crystal; symmetry; system; functional; remark; cell volume per atom [Å³ per atom]; experimental value
RhLaC2; P41, No. 76; -; DFT-r2SCAN; -; 15.2; -
Mo0.625Cr0.375Te2; P63/mmc, No. 194; random mixed crystal; r2SCAN+rVV10; -; 25.9; -
Ca2N (calcium subnitride); R-3m, No. 166; -; r2SCAN+rVV10; -; 23.7; volume = 24.02 Å³/atom (298 K, diffraction)
Y0.25Zr0.75B2; P6/mmm, No. 191; random mixed crystal; DFT-r2SCAN; -; 10.7; -
Y1.25Lu0.75O3; Ia-3; random alloy; DFT-r2SCAN; -; 14.5; -
Nb0.75Ta0.25Al3; I4/mmm, No. 139; random mixed crystal; DFT-r2SCAN; -; 15.7; -
1T-tantalum(IV) selenide; -; -; r2SCAN+rVV10; -; 22.1; TaSe2 (P63/mmc): volume = 21.75 Å³/atom (diffraction)
ZnPdCaBa; R3m, No. 160; -; r2SCAN+rVV10; -; 32.4; -
Ti0.75Zr0.25O2; Pbca, No. 61; random mixed crystal; DFT-r2SCAN; -; 11.4; -
RhAl0.5In0.5; Pm-3m; random alloy; DFT-r2SCAN; -; 14.9; -
In2W3O12 (indium(III) tungstate); Pbcn, No. 60; -; DFT-r2SCAN; -; 18.7; volume = 18.38 Å³/atom (diffraction)
rutile titania; -; -; DFT-r2SCAN; -; 10.4; volume = 10.40 Å³/atom (diffraction)
Co2SeS3; P-3m1; -; r2SCAN+rVV10; -; 15.6; -
Cr3P; I-4; -; DFT-r2SCAN; -; 12.9; -
Mn0.25Zn0.75Pd; P4/mmm, No. 123; random mixed crystal; DFT-r2SCAN; -; 14.2; -
AgAl0.233Sc0.767O2; R-3m, No. 166; random mixed crystal; DFT-r2SCAN; -; 13.1; -
NiGa2O4 (nickel gallium oxide); Imma, No. 74; -; r2SCAN+U; -; 10.1; -
BiV0.75As0.25O4; I41/a, No. 88; random mixed crystal; DFT-r2SCAN; -; 12.7; -
La0.625Y0.375VO4; I41/amd, No. 141; random mixed crystal; DFT-r2SCAN; -; 14.5; -
In4GeS4; Pa-3, No. 205; -; DFT-r2SCAN; -; 25.9; volume = 24.75 Å³/atom (diffraction)
NpS2Cl2; C2/m, No. 12; -; r2SCAN+rVV10; -; 26.4; -
SrHf0.25Zr0.75O3; I4/mcm; random alloy; DFT-r2SCAN; The cell didn't keep the structure that is given, since the atoms of one kind of site moved 0.36 Å together, so its values are those of a distorted form; 13.9; -
alpha-V2O5; Pmmn; -; r2SCAN+rVV10; -; 12.3; volume = 12.91 Å³/atom (diffraction)
Ta3N5; Cmcm; -; DFT-r2SCAN; -; 12.8; volume = 12.73 Å³/atom (diffraction)
TlCdClF2; P4mm; -; r2SCAN+rVV10; -; 20.7; -
YV0.5Mn0.5O3; Pnma, No. 62; random mixed crystal; r2SCAN+U; -; 11.3; -
La2MnVO6; P21/c; -; r2SCAN+U; -; 12.5; -
SnZnCu2Te3Se; Cm, No. 8; -; r2SCAN+rVV10; -; 26.8; -
Sn2Ir; Fm-3m, No. 225; -; DFT-r2SCAN; -; 21.5; volume = 21.22 Å³/atom (diffraction)
GdNi0.5Fe0.5O3; Pnma, No. 62; random mixed crystal; r2SCAN+U; -; 11.2; -
Zr3GeO8; I-42m, No. 121; -; DFT-r2SCAN; -; 11.0; volume = 10.91 Å³/atom (diffraction)
AlP0.892As0.108; F-43m, No. 216; random mixed crystal; DFT-r2SCAN; -; 20.8; -